- CoLi4O4 (Cmcm), compare: mixture: PBEsol against the same mixture energy in PBEsol above the mixture of its competing phases 115 meV per atom
- ZrTl3F7 (Fmm2): PBE0 formation energy -2.81 eV per atom
- MgBi2Se4 (R-3m): r²SCAN+rVV10 magnetic moment 0.00 μB per atom
- ScZnF5 (I4_1md): GGA-PBE volume 15.6 Å³ per atom
- pyrite-type iridium ditelluride: GGA-PBE volume 23.3 Å³ per atom; vs experiment: IrTe2 (C2): volume 23.77 Å³/atom (100 K, diffraction)
- jacobsite (manganese ferrite), start: HSE06: DFT (HSE06) band gap of the HSE06 run from which G0W0 starts 1.59 eV
- Nb4Ta3B2C6 (R-3m): r²SCAN magnetic moment 0.00 μB per atom
- ZnMg2N2 (P-3m1): r²SCANh theoretical least direct gap 2.02 eV, density 4.23 g/cm³
- ordered Hf0.5Zr0.5Pt (Amm2): r²SCAN volume 18.9 Å³ per atom
- bismuth bromide (Cmcm): r²SCAN+D4 magnetic moment 0.00 μB per atom
- CdSrLi2N2 (R-3m): r²SCAN magnetic moment 0.00 μB per atom
- Cr2Sr2N5 (C2/c): r²SCAN largest atomic moment 0.16 μB, magnetisation 0.03 T, size of the spin polarisation at Fermi level 51 %, lead of parallel spins over the best other order 4 meV per magnetic atom
- Sr2Pt2InH (Cc), no spin: r²SCAN formation energy -0.80 eV per atom
- Na3Sc3Te2Se4 (R3m): r²SCAN theoretical band gap 0.89 eV
- ZnAgPS4 (I-4): HSE theoretical band gap 3.56 eV; vs experiment: ZnAgPS4 (phase not stated): band gap 2.76 eV
- Fe2EuGe2 (I4/mmm): r²SCAN volume 17.7 Å³ per atom